Calculated properties

formula, symmetry, system, measured, functional, remark, effective mass of electrons [m_0]
trigonal Al2As3Ga4P3, P3m1, -, -, PBEsol, -, 0.12
calcite-type BO3Sc, -, "[0001], [1-100] shear strain component = +2.4%", -, SCAN, doubtful, 1.40
MgPbS2, R3m, -, -, PBE, -, 0.57
GeSe2Sn, -, "sheet, +1.2% in-plane biaxial strain", -, PW91, "doubtful: the k-points may have missed a band edge, or a crossing of bands", 0.48
cubic BiLi3, Fm-3m, +1.2% (001) biaxial strain, -, PBEsol, -, 0.36
monoclinic PSnTe3, P2_1/c, -, -, PBE, -, 0.35
tetragonal Li2S4SnSr, I-42m, -, -, PBE+D3(BJ), -, 0.73
β-quartz GeO2, -, -, -, AM05, -, 0.41
Ga4AlPAs4, I-4m2, -, -, PBE+D3(BJ), -, 0.07
cubic MgO, Fm-3m, -, -, PBE+D3, -, 0.34
half-Heusler NiSnTh, -, -, -, PBEsol, doubtful: the gap is so narrow that the bands may be inverted, 0.27
monoclinic HfN8Si5, Pm, +2.4% (001) biaxial strain, -, GFN1-xTB (tight binding), doubtful, 5.12
Al5P4As, I-4, -, -, PBEsol, doubtful, 0.31
rhombohedral Mg2SSe, R-3m, "+2.4% biaxial strain parallel to (11-20), zero out-of-plane strain", -, PBEsol, doubtful, 0.31
hexagonal O3SrTi, P6_3/mmc, +1% strain applied along the [1-100] axis, "O3SrTi (Pm-3m): electron mass 1.5 mₑ (a cyclotron mass, at a low temperature, by quantum oscillations, on electron-doped single crystals)", r²SCAN, -, 0.71
rhombohedral InN2Y, R3m, -, -, BLYP, -, 0.13
SSeSn2, -, sheet, -, PBEsol, -, 0.13
MnCl2, C2/m, -, -, LDA, doubtful, 1.84
orthorhombic Al2N4ScY, Pmm2, -2.25% (100) biaxial strain, -, PBEsol, -, 0.33
Ca2ZrTiO6, I4/m, -, -, r2SCAN+rVV10, doubtful, 1.01
TiSiC2, P63mc, on the lattice of HfSiC2, -, r²SCAN, -, 0.51
Y2Al5N7, R-3m, on the lattice of Y2Sc5N7, -, PBEsol, -, 0.44
monoclinic LuNbO4, P2_1, -, -, PBE, -, 2.23
orthorhombic HfO4Ti, P2_12_12, -1% (001) biaxial strain, -, PBE, doubtful, 4.52
AuAlSSe, Cc, -, -, r²SCAN, -, 0.47
alpha-Al2O3, R-3c, "-3.6% biaxial strain in the (0001) plane, other dimensions held", -, PBEsol, -, 0.41
monoclinic Ga2O7PSc, Cm, +1.5% strain applied along the [010] axis, -, LDA, -, 0.46
trigonal C5GeSi4, P3m1, -, -, PBEsol, -, 0.37
InGa3P4, R3m, -, -, PBEsol, -, 0.12
trigonal C6HfSi3Zr2, P31m, -, -, RPBE, doubtful, 0.27
orthorhombic O6Si2Zr, C222, +1% strain applied along the [100] axis, -, optB88-vdW, -, 0.61
orthorhombic FeISb, Pmn2_1, -, -, PBEsol, doubtful: the gap is so narrow that the bands may be inverted, 1.23